DFT results

| formula | space group | system | theory | result | lab value |
|---|---|---|---|---|---|
| GeHf2Te3 | P-3m1 | - | HSE06 hybrid DFT | formation energy from the elements -0.3 eV per atom | - |
| Y2Se2Te | P-3m1 | constrained to the Y2S2Te lattice | r2SCAN meta-GGA | wavenumber of the lowest-lying optical phonon at the Brillouin zone centre (negative if imaginary) 87.89 1/cm | - |
| CdIn2SiP4 | I-42m | - | DFT-LDA | volume 23 Å^3/atom | - |
| K3Cu3P2 | R-3m | - | DD-PBE0 | calculated direct band gap 2.191 eV | - |
| Zr3Zn2In | P4/mmm | - | rev-vdW-DF2 | density of states within about 0.4 eV of the Fermi energy 0.812 states/eV per atom | - |
| LaSc2NS2 | P-3m1 | - | r2SCAN meta-GGA | volume 17 Å^3/atom | - |
| indium vanadate (InVO4) | I4_1/amd | - | r2SCAN+D3(BJ)-ATM | formation energy from the elements -2.2 eV per atom | - |
| L12 TiPd3 | Pm-3m | (111)-plane biaxial strain: -0.75% | SevenNet-l3i5 (machine-learned potential) | volume 15 Å^3/atom | unstrained TiPd3 (Pm-3m): volume 13.94 Å³/atom (diffraction) |